1. Nb3Pd2 (I4/mmm): SevenNet-l3i5 (machine-learned potential) (remark: without LO-TO splitting) maximum zone-center phonon frequency (no LO-TO splitting) 210 cm⁻¹
2. Ni2SnSb(11-20) slab (P-6m2), 5.9 Å thick film: r²SCAN density of electronic states g(E) within roughly 0.2 eV on either side of the Fermi level 0.494 states/eV per atom
3. GeTe (P3m1), sheet, 1 layer: HSE03+SOC (remark: doubtful: this k-mesh is coarse for a metal) valence band maximum below the vacuum level 5.3 eV
4. SrPtZn (P63/mmc): AM05 density of electronic states g(E) within roughly 0.2 eV on either side of the Fermi level 0.399 states/eV per atom
5. PtSeTe (P3m1), neutral point defect Pt_Se, 27-atom cell, μi = μi(pure element): PET-MAD-S 1.6 (machine-learned potential) (remark: doubtful: it includes the strain energy of another functional's geometry) ΔEf 0.6 eV
6. RuInO4(001) slab (P2/c), 5.2 Å thick film: GGA-PBEsol (remark: not the ground state) density of electronic states g(E) within roughly 0.2 eV on either side of the Fermi level 0.409 states/eV per atom, electron spin polarization in an energy window around EF 56.55 %, maximum local spin moment 0.480 μ_B
7. MgRhZn (I4mm): GGA-PBEsol density of electronic states g(E) within roughly 0.4 eV on either side of the Fermi level 0.293 states/eV per atom
8. LaRh2Si2(100) slab (I4/mmm), 6.1 Å thick film: N12 (remark: doubtful: it includes the strain energy of another functional's geometry) surface energy σ 2.0 J/m^2
9. Pt8Sn (I4/mmm), (100) surface, 8.4 Å film: HSE vacuum work function 5.3 eV
10. VCo7 (Fm-3m), point defect Mn_V, 1 in every 4 substituted: r²SCAN (remark: doubtful) unit-cell edge length a 7.079 Å, mean distance between the dopant and its 12 nearest neighbours 2.525 Å, relative variation of the volume per atom 0.730 %
11. ZrCoNiSn (F-43m), point defect Ir_Co, 1 in every 8 substituted: r²SCAN (remark: doubtful: a missing or small moment may come from starting with too little spin, or none) density of electronic states g(E) within roughly 0.4 eV on either side of the Fermi level 0.873 states/eV per atom
12. Co8Al7W (Cmmm), middle pair: r²SCAN closest separation of the W atom pair 4.051 Å
13. Ca2CdAsBi(010) slab (Cmc21), 8.1 Å thick film: GW (G0W0 from PBEsol) calculated band gap Eg 1.2 eV
14. AuAgSb (F-43m), neutral point defect C_i, 24-atom cell, μi = μi(pure element): mBEEF (remark: doubtful: it includes the strain energy of another functional's geometry) ΔEf 5.5 eV
15. MgCu2SiS2TeSe (Cm): GGA-PBEsol E_f -0.5 eV/atom
16. zinc-blende MgSe (F-43m), Hf substituting for Mg, 1 in 27: mTASK total magnetic moment per cell 1.982 μ_B, maximum local spin moment 1.395 μ_B
17. orthorhombic ZnSnN2 (Pna21): GGA-PBEsol mean atomic volume 13 A^3/atom
18. NbAsSe5 (P21/m), sheet, 2 layers thick: rev-vdW-DF2 (remark: doubtful) density of electronic states g(E) within roughly 0.2 eV on either side of the Fermi level 0.359 states/eV per atom
19. MgAgBi(110) slab (F-43m), 16.4 Å thick film: r²SCAN ⟨dNN⟩ 2.823 Å, distance between the top and bottom atomic planes of the slab 14.66 Å, minimum interatomic distance 2.674 Å
20. ordered YAs0.75Sb0.25 (Cmmm), point defect Se_As (site 1 of 2), 1 in every 12 substituted: HSE12s density of electronic states g(E) within roughly 0.4 eV on either side of the Fermi level 0.104 states/eV per atom
21. Cd2Zn3S2Se3 (R3m): GGA-PBEsol lowest optical phonon frequency at Γ (imaginary shown as negative) 29.52 cm⁻¹
22. Ti (P6/mmm), (10-11) surface, 15.9 Å film: HSE calculated band gap Eg 0.0 eV [expt.: bulk Ti (P63/mmc): band gap 0 eV (a metal, no gap)]
23. Ba2ZnBi2 (C2/c), point defect In_Zn, 1 in every 6 substituted: r2SCAN+D3(BJ) energy of substitution 0.4 eV
24. HP3-SiS2, point defect Bi_Si, 1 in every 16 substituted: r²SCAN total magnetic moment per cell 1 μ_B, maximum local spin moment 0.138 μ_B
25. CsCuS (Cmcm), neutral point defect S_Cu, 36-atom cell, μi = μi(pure element): r²SCAN (remark: doubtful) ΔEf 0.7 eV
26. Ba2CaS3 (P-3m1), point defect P_S (next to 3 Ba and 3 Ca), 1 in every 12 substituted: DFT-LDA total magnetic moment per cell 1 μ_B, maximum local spin moment 0.582 μ_B
27. K5AuP2 (P63/mmc), Cs substituting for K (next to 7 K and 4 P), 1 in 30: r2SCAN+D3(BJ) energy of substitution 0.1 eV
28. PtAl4Si (R-3m), neutral Si interstitial, 24-atom cell, from the pure elements: GGA-PBEsol (remark: doubtful) ΔEf 1.3 eV
29. Na2Sb2Se3S (Pm): LAK photon energy at which the absorption coefficient reaches 10 μm⁻¹ 2.080 eV, reflectivity at 589 nm 35.73 %, index of refraction n for 589 nm light 3.910, k (589 nm) 0.475, index of refraction n for 193 nm light 0.919, k (193 nm) 1.982
30. Rh2MoO6(001) slab (P42/mnm), 13.5 Å thick film: HISS (remark: doubtful: it includes the strain energy of another functional's geometry) surface energy σ 1.8 J/m^2
31. PtSnS(100) slab (Pca21), 9.2 Å thick film: SevenNet-0 (machine-learned potential) surface energy σ 0.4 J/m^2
32. Cu2SiS3 (Cmc21), point defect Pd_Cu, 1 in every 12 substituted: HSE calculated largest gap near EF 1.246 eV, calculated energy of the lowest unoccupied state relative to the highest occupied state 1.246 eV, total magnetic moment per cell 1 μ_B, maximum local spin moment 0.532 μ_B [expt.: undoped Cu2SiS3 (Cc): band gap 2.56 eV (powder)]